Calculated properties

compound; symmetry; system; functional; V/N [Å^3/atom]; experiment
zirconium dioxide; P42/nmc, No. 137; uniaxial strain ε = +1% along [001]; GGA-PBEsol; 11.2; unstrained ZrO2 (P42/nmc): volume 11.13 Å³/atom (diffraction)
Bi2LaO4Br; P4/mmm, No. 123; uniaxial strain ε = +1.6% along [100]; r²SCAN; 18.7; -